Simulation summary

When SnBi (Fm-3m) (uniaxially strained by +1% along [110]) is calculated with PBE+D3(BJ) (remark: doubtful: the k-mesh, or the interpolation on it, may be too coarse), the DOS within ~0.2 eV of E_F is 0.574 states/eV per atom and the ⟨v_F⟩ is 12.87 10⁵ m/s. When Cu2Ru3 (P-3m1) is calculated with LDA, the DOS within ~0.2 eV of E_F is 1.590 states/eV per atom, the spin polarisation in the vicinity of the Fermi level is -0.45 % and the largest local spin magnetic moment μ_spin is 0.214 μB. We ran PBE on BiInO2Te (I4mm) and found that its DOS within ~0.2 eV of E_F is 0.200 states/eV per atom. We ran r2SCAN on AlB2-type NbB2 (P6/mmm) and found that its DOS within ~0.2 eV of E_F is 0.327 states/eV per atom and its ⟨v_F⟩ is 8.533 10⁵ m/s. We ran PBE on ZrN (P63/mmc) (+3% biaxial (0001) strain at constant perpendicular cell length) and found that its DOS within ~0.2 eV of E_F is 0.260 states/eV per atom. When ReTaS2Te2 (P3m1) (+0.75% biaxial strain parallel to (0001)) is calculated with PBE+D3(BJ), the DOS within ~0.2 eV of E_F is 0.842 states/eV per atom, the E_strain is 1.002 meV per atom and the ⟨σ_∥⟩ (tension positive) is 0.950 GPa. When Ni2PI (Cm) is calculated with PBE, the DOS within ~0.2 eV of E_F is 0.667 states/eV per atom and the ⟨v_F⟩ is 3.616 10⁵ m/s. We ran r2SCAN+rVV10 on ZnAuSc (Cmcm) and found that its DOS within ~0.2 eV of E_F is 0.379 states/eV per atom. We ran LDA on WNbSe2Te2 (P3m1) (+1.5% biaxial strain parallel to (0001)) and found that its DOS within ~0.2 eV of E_F is 0.559 states/eV per atom. We ran rev-vdW-DF2 on MoPdTe4 (P-3m1) and found that its DOS within ~0.2 eV of E_F is 0.653 states/eV per atom. We ran PBE on MoZrSe4 (P-6m2) (using the ZrMoS4 cell parameters) and found that its DOS within ~0.2 eV of E_F is 0.247 states/eV per atom. When BiPtMn (P42/mmc) is calculated with revTPSS, the DOS within ~0.2 eV of E_F is 0.477 states/eV per atom, the spin polarisation in the vicinity of the Fermi level is -11.82 % and the largest local spin magnetic moment μ_spin is 4.195 μB. We ran r2SCAN on a sheet of Ga2SeTe2 and found that its DOS within ~0.2 eV of E_F is 0.361 states/eV per atom. We ran r2SCAN on ordered Al0.5Ga0.5As (P4/mmm) and found that its DOS within ~0.2 eV of E_F is 0.485 states/eV per atom, its ⟨v_F⟩ is 6.773 10⁵ m/s, its Hill shear modulus is 26.72 GPa, its VRH Young's modulus is 72.67 GPa, its c11 is 126.9 GPa and its c12 is 83.45 GPa. When Sc2BC2 (I4/mmm) is calculated with PBE, the DOS within ~0.2 eV of E_F is 0.383 states/eV per atom. When Zr (Fm-3m) is calculated with LAK, the DOS within ~0.2 eV of E_F is 1.474 states/eV per atom, the ⟨v_F⟩ is 4.464 10⁵ m/s, the Drude ħω_p (rms average over x, y and z) is 5.846 eV and the ρ_0λ averaged over transport directions is 7.033 10⁻¹⁶ Ω m². When CuGaS2 (P4/mmm) is calculated with PBEsol+D3, the DOS within ~0.2 eV of E_F is 0.379 states/eV per atom and the ⟨v_F⟩ is 7.010 10⁵ m/s. We ran PBE+D3(BJ) on GaAgSeTe (P3m1) (uniaxially strained by -1.6% along [0001]) and found that its DOS within ~0.2 eV of E_F is 0.352 states/eV per atom and its ⟨v_F⟩ is 6.265 10⁵ m/s. We ran PBE on HfTiN2 (P4/mmm) (on the lattice of HfZrN2) and found that its DOS within ~0.2 eV of E_F is 0.463 states/eV per atom, its ⟨v_F⟩ is 6.711 10⁵ m/s, its Hill shear modulus is 127.2 GPa, its VRH Young's modulus is 303.5 GPa, its c11 is 343.2 GPa and its c12 is 75.77 GPa. When WAs2 (I4/mmm) is calculated with PBE+rVV10L, the DOS within ~0.2 eV of E_F is 0.638 states/eV per atom and the ⟨v_F⟩ is 5.741 10⁵ m/s. When ThGeTe (I4/mmm) is calculated with LDA (remark: doubtful), the DOS within ~0.2 eV of E_F is 0.163 states/eV per atom. We ran PBE on PbGe (F-43m) and found that its DOS within ~0.2 eV of E_F is 0.196 states/eV per atom and its ⟨v_F⟩ is 7.947 10⁵ m/s. We ran PBE on MoCoSr2O6 (Fm-3m) (external pressure of 2 GPa) and found that its DOS within ~0.2 eV of E_F is 0.397 states/eV per atom, its spin polarisation in the vicinity of the Fermi level is -92.59 % and its largest local spin magnetic moment μ_spin is 2.681 μB. When Co2PtSi6 (Immm) (on the lattice of Co2NiSi6) is calculated with PBEsol, the DOS within ~0.2 eV of E_F is 0.239 states/eV per atom. When simple cubic Bi is calculated with PBE, the DOS within ~0.2 eV of E_F is 0.584 states/eV per atom. When CeFeRuP2 (I-4m2) is calculated with LDA (remark: doubtful), the DOS within ~0.2 eV of E_F is 0.985 states/eV per atom. We ran revTPSS on Pt6FeMn (P4/mmm) and found that its DOS within ~0.2 eV of E_F is 0.755 states/eV per atom, its spin polarisation in the vicinity of the Fermi level is 4.87 % and its largest local spin magnetic moment μ_spin is 3.851 μB. When Pd5Hf (F-43m) (external pressure of 2.5 GPa) is calculated with PBE, the DOS within ~0.2 eV of E_F is 0.695 states/eV per atom. When CrRuCN (P63mc) (external pressure of 5 GPa) is calculated with LDA, the DOS within ~0.2 eV of E_F is 0.689 states/eV per atom. We ran PBEsol on IrRu (P3m1) and found that its DOS within ~0.2 eV of E_F is 0.865 states/eV per atom. When Ni (Fm-3m) is calculated with PW91, the DOS within ~0.2 eV of E_F is 1.685 states/eV per atom, the ⟨v_F⟩ is 2.790 10⁵ m/s, the spin polarisation in the vicinity of the Fermi level is -79.07 % and the largest local spin magnetic moment μ_spin is 0.628 μB. As measured, it has an ordered moment of 0.62 μB (for Ni, neutron scattering). We ran vdW-DF2 on AuLi3 (Fm-3m) and found that its DOS within ~0.2 eV of E_F is 0.334 states/eV per atom, its ⟨v_F⟩ is 7.268 10⁵ m/s, its Hill shear modulus is 12.97 GPa, its VRH Young's modulus is 34.85 GPa, its c11 is 42.36 GPa and its c12 is 34.36 GPa.